Computed values

1. Si (Ia-3), +2% biaxial strain in the (001) plane, other dimensions held: EDIP (force field) (remark: without LO-TO splitting) highest Γ-point phonon frequency 570 cm-1; vs expt.: unstrained Si (diamond cubic, Fd-3m): highest zone-centre phonon 520 cm⁻¹ (single crystal, micro-Raman)
2. trigonal HgPbS₂ (P3m1): WC calculated direct gap E_g,dir 0.752 eV
3. trigonal MoTiC (P3m1): PBE ρλ perpendicular to the c-axis 21.18 10⁻¹⁶ Ω m², ρ_0 × λ (∥ c) 19.08 10⁻¹⁶ Ω m²
4. CdSe, isolated sheet: HSE06 calculated VBM–CBM gap 2.2 eV
5. monoclinic Zn₅CuO₆ (Cm): MACE-MPA-0 (machine-learned potential) atomic volume 12 Å3/atom
6. hexagonal GaFe₃Sc₂ (P6₃/mmc): revTPSS density of states N(E) averaged over approximately E_F ± 0.4 eV 0.893 states/eV per atom, spin polarization near E_F -26.11 %, maximum atom-resolved spin moment 1.776 μB
7. orthorhombic SnPbSTe (Pmmn): PBE a 4.360 Å, b-axis length 6.246 Å, c-axis length 8.770 Å, mass per unit volume 6.752 g/cm³, average nearest-neighbour interatomic distance 2.993 Å
8. Ga4TeSe3 (P3m1), +2.4% uniaxial strain along [11-20]: r2SCAN+rVV10 lowest optical phonon frequency at Γ (imaginary shown as negative) 28.70 cm-1
9. CaPtGa (Pnma), +1% uniaxial strain along [100]: r2SCAN a 7.164 Å, b-axis length 4.408 Å, c-axis length 7.552 Å, mass per unit volume 8.492 g/cm³, average nearest-neighbour interatomic distance 2.724 Å, shortest Pt–neighbor distance in the first coordination shell 2.592 Å; vs expt.: CaPtGa (Pnma): a = 7.184, b = 4.429, c = 7.595 Å (diffraction, on the paper's own axes)
10. TaVS5 (I4mm), on the lattice of TaNbS5: LAK density of states N(E) averaged over approximately E_F ± 0.2 eV 0.625 states/eV per atom
11. orthorhombic Ga₄Na₉ (Cmcm), under biaxial strain of -1.5% in the (001) plane: PBEsol (remark: doubtful) density of states N(E) averaged over approximately E_F ± 0.4 eV 0.432 states/eV per atom
12. cubic Ru₂Th (Fd-3m), (001) plane strained biaxially by +2%, remaining dimensions unchanged: r2SCAN density of states N(E) averaged over approximately E_F ± 0.2 eV 1.223 states/eV per atom, energy difference ΔE with respect to the unstrained lattice 16.10 meV per atom, average in-plane stress (tensile positive) 6.616 GPa